| crystal | symmetry | case | theory | remark | result | experiment |
|---|---|---|---|---|---|---|
| Bi₂OS₂ | P4/nmm | - | r2SCAN+D3(BJ) | - | theoretical lowest direct bandgap 1.100 eV | band gap 0.99 eV (tetragonal layered, CeOBiS2 type, powder, diffuse reflectance) |
| Fe₂O₃ | R3̄c | (0001) slab, 6.6-Å-thick slab | AM05 | - | electronic DOS in a window of about ±0.2 eV centered on the Fermi energy 0.801 states/eV per atom; spin polarization near the Fermi level -95.83 %; largest local magnetic moment (spin contribution) 3.504 Bohr magnetons | - |
| HfMoN₂ | P6̄m2 | - | PET-OMat-S (machine-learned potential) | - | ΔHf -1.04 eV/atom | - |
| Ga₂ScInO₆ | R3 | - | PBEsol0 | - | theoretical largest Eg near the Fermi energy 5.173 eV; theoretical energy gap between occupied and unoccupied states 5.173 eV | - |
| Ag | - | (0001) slab, approximately 14 Å thick | PBE+rVV10L | - | work function 4.51 eV | - |
| Cd₅S₄Se | R3m | (112̄0) slab, 8.3-Å-thick slab | DFT (r2SCAN) | - | ionization potential (IP) 6.20 eV | - |
| Sn₃GeS₄Se₄ | P3m1 | 2D form, 1-layer slab | DFT (LDA) | - | orientationally averaged effective hole mass (harmonic average) 0.948 m₀ | - |
| HfSnO₄ | P2₁/c | (001) slab, 8.0-Å-thick slab | DFT (r2SCAN) | - | ionization potential (IP) 6.85 eV | - |
| TaMoN₂ | P3̄m1 | (101̄0) slab, 5.0-Å-thick slab | DFT (PBE) | - | work function 4.63 eV | - |
| Nb6AlGa | Pm-3 | neutral Al-on-Nb antisite, 32-atom cell | PW91 | - | electronic DOS in a window of about ±0.4 eV centered on the Fermi energy 1.044 states/eV per atom | - |
| Sn₂Ge₃Si₃ | Cm | As replacing Sn (next to 2 Ge, 1 Si and 1 Sn), x_As = 12.5% | WC | - | theoretical energy gap between occupied and unoccupied states 0.000 eV | - |
| WC-type NbN | - | (112̄0) slab, 8.8-Å-thick slab | PET-OMAD-S (machine-learned potential) | - | surface energy σ 2.82 J m⁻² | - |
| YCo2B2 | I4/mmm | (101) surface, 13.3 Å film | DFT (r2SCAN) | - | work function 4.83 eV | - |
| Mo₂Cr | I4/mmm | (110) slab, 6.5-Å-thick slab | DFT (r2SCAN) | doubtful | work function 4.73 eV | - |
| β-Si₃N₄ | - | C replacing N (site 1 of 2), 1 of 16 replaced | PBE+D3(BJ) | - | total magnetization of the cell 1 Bohr magnetons; largest local magnetic moment (spin contribution) 0.352 Bohr magnetons | - |
| GaAlN2 | P3m1 | (11-20) surface, 4.7 Å film | DFT (LDA) | doubtful: it includes the strain energy of another functional's geometry | surface energy σ 2.37 J m⁻² | - |
| rock-salt SnAs | - | (001) slab, 14.3-Å-thick slab | MACE-MPA-0 (machine-learned potential) | - | surface energy σ 0.35 J m⁻² | - |
| In₂Ga₂Te₂SeS | - | 2D form | DFT (r2SCAN) | - | ΔHf -0.55 eV/atom | - |
| NiAs-type SnCu | - | Co replacing Cu, 1 of 16 replaced | DFT (r2SCAN) | - | electronic DOS in a window of about ±0.4 eV centered on the Fermi energy 0.301 states/eV per atom | - |
| Al2PBi | R-3m | under -1.2% of biaxial strain in the (0001) plane | LDA (VWN) | - | electronic DOS in a window of about ±0.4 eV centered on the Fermi energy 0.384 states/eV per atom | - |
| alpha-HgI₂ | P4₂/nmc | 2D form, 3-layer-thick film | hybrid DFT (HSE06) | - | theoretical lowest direct bandgap 2.223 eV | bulk HgI2 (P42/nmc): band gap 2.15 eV (298 K) |
| BaSr2Nb3O9 | P-3m1 | - | DFT (r2SCAN) | - | electronic DOS in a window of about ±0.4 eV centered on the Fermi energy 0.238 states/eV per atom | - |
| SrPbZrTiO₆ | I4̄ | - | DFT (r2SCAN) | - | V/N 13.0 Å³/atom | - |
| CuZnS₄ | P2₁/c | (001) slab, 8.9-Å-thick slab | DFT (PBE) | - | electronic DOS in a window of about ±0.2 eV centered on the Fermi energy 0.421 states/eV per atom | - |
| Pb₄S₃Se | R3̄m | neutral Se-on-S antisite defect (site 1 of 2), 32-atom cell, chemical potentials of the pure elements | PET-OMat-S (machine-learned potential) | - | E_f 0.01 eV | - |
| Nb₄C₃ | R3m | (112̄0) slab, 7.8-Å-thick slab | DFT (PBE) | doubtful: it includes the strain energy of another functional's geometry | surface energy σ 3.10 J m⁻² | - |
| Ti2S3Se | P3m1 | neutral Ti vacancy (next to 6 S), 24-atom cell | optB86b-vdW | doubtful: the average over energy may be far from the value at the Fermi level itself, and can even change the other way | electronic DOS in a window of about ±0.4 eV centered on the Fermi energy 0.426 states/eV per atom | - |
| WMo₃N₄ | P3̄m1 | Ru replacing Mo (site 2 of 2), 1 of 12 replaced | DFT (PBEsol) | - | a-axis lattice constant 2.831 Å; unit-cell parameter c 11.37 Å; mean dopant–neighbour distance over the 6 closest atoms 2.218 Å; ΔV_atom/V_atom -0.081 % | - |
| monoclinic Cr3Se4 | C2/m | (110) surface, 7.0 Å film | RPBE | - | electronic DOS in a window of about ±0.2 eV centered on the Fermi energy 0.385 states/eV per atom; spin polarization near the Fermi level 100 %; largest local magnetic moment (spin contribution) 3.480 Bohr magnetons | - |
| Mn₂ZnS₃ | Immm | - | HSE03 | not the ground state | largest local magnetic moment (spin contribution) 4.365 Bohr magnetons | - |
| KMgSb | P4/nmm | (100) slab, 14.5-Å-thick slab | DFT (PBE) | - | CBM depth below vacuum 2.62 eV | - |
| Cu₂SnS₃ | Cc | (010) slab, 5.8-Å-thick slab | PET-OMAD-S (machine-learned potential) | - | surface energy σ 0.45 J m⁻² | - |